{"formula": "europium hexaboride (EuB6)", "sg": "No. 221", "measured": "volume = 10.51 Å³/atom (diffraction)", "xc": "optB86b-vdW", "volume [Å^3/atom]": 10}
{"formula": "NaCl-type lithium iodide", "measured": "volume = 27.00 Å³/atom (diffraction)", "xc": "r2SCAN", "volume [Å^3/atom]": 27}
{"formula": "CeRu4Sb12", "sg": "Im-3", "xc": "BLYP", "volume [Å^3/atom]": 26}
{"formula": "Ta5Ge3", "sg": "No. 140", "xc": "BLYP", "volume [Å^3/atom]": 17}
{"formula": "titanium aluminium carbide 312 MAX phase", "xc": "revPBE", "volume [Å^3/atom]": 13}
{"formula": "Zn2MoO4(SeO3)", "sg": "P21", "measured": "volume = 13.87 Å³/atom (293 K, diffraction)", "xc": "PBE+D3", "remark": "D3 may have made this false", "volume [Å^3/atom]": 14}
{"formula": "calcium iridate (CaIrO3)", "sg": "No. 63", "measured": "volume = 11.31 Å³/atom (293 K, diffraction)", "xc": "HSEsol", "volume [Å^3/atom]": 11}
{"formula": "LBO (LiB3O5)", "sg": "Pna21", "measured": "volume = 8.90 Å³/atom (293 K, diffraction)", "xc": "r2SCAN", "volume [Å^3/atom]": 9}
{"formula": "hexagonal rhenium diboride", "measured": "volume = 9.08 Å³/atom (diffraction)", "xc": "optB86b-vdW", "volume [Å^3/atom]": 9}
{"formula": "Ba2ZnV2O8", "sg": "No. 14", "measured": "volume = 15.12 Å³/atom (diffraction)", "xc": "optB88-vdW", "volume [Å^3/atom]": 15}
{"formula": "CoFe2O4", "sg": "Imma", "xc": "HSEsol", "volume [Å^3/atom]": 10}
{"formula": "Bi2Ga4O9", "sg": "Pbam", "measured": "volume = 12.65 Å³/atom (293 K, diffraction)", "xc": "revPBE+D3", "volume [Å^3/atom]": 13}
{"formula": "Rb2In2(Te4O10)(TeO3)2", "sg": "P-1", "measured": "volume = 17.27 Å³/atom (298 K, diffraction)", "xc": "r²SCAN+D3", "volume [Å^3/atom]": 17}
{"formula": "Ca3ZrSi2O9", "sg": "P21/c", "measured": "volume = 13.05 Å³/atom (diffraction)", "xc": "PBE", "volume [Å^3/atom]": 13}
{"formula": "rutile iridium(IV) oxide", "measured": "volume = 10.68 Å³/atom (diffraction)", "xc": "MS2", "volume [Å^3/atom]": 11}
{"formula": "zircon-type holmium vanadate", "measured": "volume = 13.30 Å³/atom (diffraction)", "xc": "PBE+D3", "volume [Å^3/atom]": 13}
{"formula": "BaV2O6·H2O", "sg": "P212121", "xc": "r2SCAN", "volume [Å^3/atom]": 14}
{"formula": "skutterudite rhodium triantimonide", "measured": "volume = 24.59 Å³/atom (diffraction)", "xc": "r²SCAN, at 300 K with vibrations", "volume [Å^3/atom]": 25}
{"formula": "YAg2", "sg": "No. 139", "xc": "LDA", "volume [Å^3/atom]": 20}
{"formula": "fct iron platinum", "measured": "volume = 13.80 Å³/atom (diffraction)", "xc": "B3LYP", "volume [Å^3/atom]": 15}
{"formula": "L21 Ni2TaAl", "xc": "HSE06", "volume [Å^3/atom]": 13}
{"formula": "zinc-blende ZnS", "sg": "No. 216", "measured": "volume = 19.84 Å³/atom (diffraction)", "xc": "B3LYP", "volume [Å^3/atom]": 21}
{"formula": "FeB-type YPt", "xc": "LDA", "volume [Å^3/atom]": 21}
{"formula": "RbInS2", "sg": "No. 15", "measured": "volume = 29.33 Å³/atom (diffraction)", "xc": "PBE", "volume [Å^3/atom]": 31}